DFT results

Compound & Symmetry & System & Method & Theoretical direct gap E$_{g}$,dir [eV] & measured \\
\hline
2H-ZnSe (11$\bar{2}$0) & - & 8.1 Å thick & HSE06+D3(BJ) & 3.229 & bulk ZnSe (wurtzite, P63mc): band gap 2.8 eV (0 K, direct) \\
ordered SnS$_{0.5}$Se$_{0.5}$ (11$\bar{2}$0) & No. 166 & 8.3 Å thick & GGA-PBEsol & 0.805 & - \\
double perovskite Ba$_{2}$YNbO$_{6}$ (110) & - & 6.0 Å thick & HSE06@PBE & 3.704 & bulk Ba2YNbO6 (Fm-3m): band gap 3.8 eV (powder, diffuse reflectance) \\
ordered Cd$_{0.2}$Zn$_{0.8}$S$_{0.2}$Se$_{0.8}$ (100) & No. 44 & 8.2 Å thick & GGA-PBE & 1.799 & - \\